Simulation summary

AgCrSe2 (R-3m, #166) was studied in r2SCAN, where its magnetic moment equals 0.0 μB per atom. Experiment gives AgCrSe2 (hexagonal delafossite-type, polar R3m) a saturation moment per atom of 0.7 μB (single crystal, in a saturating field, pulsed-field magnetization).

ScInO3 (R3c) (temperature: 300) was studied in Boltzmann equation in PET-OMAD, on a structure that the potential relaxed and DFT didn't, where its orientationally averaged κph at T = 300 K from the BTE with MLIP force constants equals 10.66 W/m-K, its κph at 300 K along the most thermally conductive direction, from the BTE using a machine learning potential (MLP) equals 10.93 W/m-K, its lattice thermal conductivity along the least conductive direction at 300 K (BTE, machine-learned potential) equals 10.53 W/m-K, its ratio of κL along the most conductive direction to that along the least conductive at 300 K (Boltzmann transport, ML interatomic potential) equals 1.04, its mean phonon thermal conductivity κph at 300 K for isotopically pure material (Boltzmann transport, machine-learned force field) equals 10.67 W/m-K and its avg. phonon linewidth/frequency (300 K, BTE, ML potential) equals 2.0 %.

KAsF6 (R-3, #148) was studied in r2SCAN+rVV10, where its average volume per atom equals 14 Å3/atom. Measurements on it find a volume of 14.17 Å³/atom (291 K, diffraction).

Within r2SCAN+rVV10, PdTeSe (Cc, #9) is found to have a crystal density of 7.68 g/cc, a decomposition energy ΔEd (compound minus competing phases) of 0 meV/atom, a cohesion energy of 3.55 eV/atom and a DOS(EF) of 0.23 per eV per atom.

Within rev-vdW-DF2, Lu2AsBr2 (P-3m1, #164) is found to have a magnetic moment of 0.0 μB per atom.

Within a learned potential, at 300 K with vibrations, on a structure that the potential relaxed and DFT didn't, ZnGeAs2 (I-42d, #122) is found to have a finite-temperature volume V at 300 K (MLIP, vibrations included) of 22.46 Å3/atom. Experimentally, ZnGeAs2 (I-42d) has a volume of 22.40 Å³/atom (diffraction).

Within r2SCAN, Pb3TiO6 (P4bm, #100) is found to have an optical dielectric constant of 5.78, a min ω_opt(Γ) of 33 cm-1, a highest Γ-point phonon frequency including LO–TO splitting of 846 cm-1 and a mean polar phonon frequency of 69 cm-1.

Within r2SCAN, of the electrons alone, at long wavelengths, Cs2CuNbTe4 (Fddd, #70) is found to have an optical anisotropy Δn of 0.436 and a refr. index of 2.388.

KNb3S6 (P6_322, #182) (wavelength: 555, thickness: 200) was studied in r2SCAN, where its minimum plasma energy over polarizations equals 0.09 eV, its intermediate-to-maximum principal plasma frequency ratio equals 1, its width of the transparency window above the lowest plasmon equals 1.24 eV, its optical reflectivity at a wavelength of 555 nm equals 26 %, its plasmonic quality factor −ε1/ε2 at 555 nm equals 0.00 and its L* equals 58.

Within r2SCAN+rVV10, BaPb2Sb2 (R3m) is found to have a magnetic moment of 0.0 μB per atom.

Within r2SCAN, TiNbNi2P16 (P312, #149) is found to have a crystal density of 4.10 g/cc, a cohesion energy of 4.10 eV/atom and a DOS(EF) of 0.316 per eV per atom.

Within r2SCAN, RbK2TbCl6 (R3, #146) is found to have an E_f of -2.4 eV/atom.

Within r2SCAN+rVV10, K4Sn23 (I-43m, #217) (spin polarization neglected) is found to have an average volume per atom of 34 Å3/atom. Experimentally, K4Sn23 (Pm-3n) has a volume of 32.24 Å³/atom (diffraction).

Within r2SCAN, Pa14Ni8Cu42Al (P-6, #174) is found to have a smallest principal plasma frequency of 0.93 eV, a largest principal plasma frequency of 1.10 eV, a ρ0λ of 50.8 10⁻¹⁶ Ω m², a product of bulk resistivity and mean free path along the most favourable axis of 40.8 10⁻¹⁶ Ω m², a (ρλ)_max (worst axis) of 57.9 10⁻¹⁶ Ω m² and a r.m.s. velocity on the Fermi surface of 0.93 10⁵ m/s.

SrMgZn4P4 (P-3m1, #164) was studied in HSE06, where its theoretical min. direct gap equals 1.89 eV.

Within r2SCAN, VS (P6_3/mmc, #194) is found to have an E_f of -1.3 eV/atom. As measured, it has a formation enthalpy of -188 kJ/mol (B8, 298 K).

Within r2SCAN+rVV10, VO(PO4) (P4/n, #85) is found to have a theoretical min. direct gap of 2.06 eV.

Within HSE06, SnTa2O6 (P-31m) is found to have a theoretical E_gap of 2.8 eV.

Within r2SCAN, Co2Ir7C (P-3m1, #164) is found to have a magnetic moment of 0.0 μB per atom.

TlB2N2 (Pmc2_1, #26) was studied in r2SCAN+rVV10, where its width of the transparency window above the lowest plasmon equals 0.00 eV, its hyperbolic window width ΔE equals 1.35 eV, its CIELAB chroma equals 19, its L* equals 81, its CIE a* equals -6 and its CIELAB yellow-blue coordinate b* equals 19.

SrAg2As2 (I4/mmm, #139) was studied in r2SCAN, where its magnetic moment equals 0.0 μB per atom.

brannerite-type ZnV2O6 (C2/m, #12) was studied in PBEsol, where its optical dielectric constant equals 6.03, its min ω_opt(Γ) equals 70 cm-1, its highest Γ-point phonon frequency including LO–TO splitting equals 956 cm-1 and its total hyperbolic bandwidth equals 634 cm-1.

Within r2SCAN, AcAsO4 (I41/a) is found to have an electron effective mass m* of 0.41 m₀.

Within r2SCAN, KAu4In6 (P-6m2, #187) is found to have an electron velocity at the Fermi level of 9.10 10⁵ m/s.